Calculated properties

We ran r2SCAN on LaYbO3 perovskite and found that its Yb atomic magnetic moment μ(Yb) is 0.93 μ_B. Measurements on it find an ordered moment of 0.87 μB (for Yb, 1.5 K, neutron powder diffraction).
When the potassium gadolinium gold selenide KGdAuSe3 [#63] is calculated with r2SCAN+rVV10, the Gd atomic magnetic moment μ(Gd) is 6.99 μ_B and the Au atomic magnetic moment μ(Au) is -0.09 μ_B.
When Zr2PtGa3 intermetallic [#69] is calculated with r2SCAN, the Pt atomic magnetic moment μ(Pt) is 0.04 μ_B.
We ran r2SCAN on the molybdenum iron carbide MoFe11C4 [#1] and found that its Mo atomic magnetic moment μ(Mo) is -0.18 μ_B.
When the cesium sodium neptunium bromide CsNaNpBr6 [#163] is calculated with r2SCAN+U, the Np atomic magnetic moment μ(Np) is 2.99 μ_B.
We ran r2SCAN+U on TiV3Sb2(PO4)6 [#1] and found that its Ti atomic magnetic moment μ(Ti) is 0.70 μ_B.
When the lead manganese protactinium oxide Pb3Mn2PaO9 [#164] is calculated with r2SCAN+U, the Mn atomic magnetic moment μ(Mn) is 3.04 μ_B.
When Zr6TiRh5 intermetallic [#71] is calculated with r2SCAN, the Ti atomic magnetic moment μ(Ti) is 1.38 μ_B.
We ran r2SCAN on La2Co9Al intermetallic [#65] and found that its La atomic magnetic moment μ(La) is -0.20 μ_B and its Al atomic magnetic moment μ(Al) is -0.05 μ_B.
When the magnesium nickel vanadium oxide Mg30NiVO32 [#123] is calculated with r2SCAN+U, the Ni atomic magnetic moment μ(Ni) is 1.69 μ_B and the V atomic magnetic moment μ(V) is 2.23 μ_B.
We ran r2SCAN+U on FeNb3(PO4)6 [#146] and found that its Fe atomic magnetic moment μ(Fe) is 4.11 μ_B.
When CeCu2Al3 intermetallic [#191] is calculated with r2SCAN, the Ce atomic magnetic moment μ(Ce) is 0.92 μ_B.
We ran r2SCAN on Y3ZrCo8 [R3m] and found that its Zr atomic magnetic moment μ(Zr) is -0.52 μ_B.
We ran r2SCAN on Co3PdPt12 intermetallic [#123] and found that its Pd atomic magnetic moment μ(Pd) is 0.10 μ_B.
We ran r2SCAN on Ba2ReO3N [#63] and found that its Re atomic magnetic moment μ(Re) is 0.22 μ_B and its N atomic magnetic moment μ(N) is -0.04 μ_B.
When the rhodium plutonium fluoride RhPuF6 [#148] is calculated with r2SCAN, the Rh atomic magnetic moment μ(Rh) is 0.07 μ_B and the Pu atomic magnetic moment μ(Pu) is 4.33 μ_B.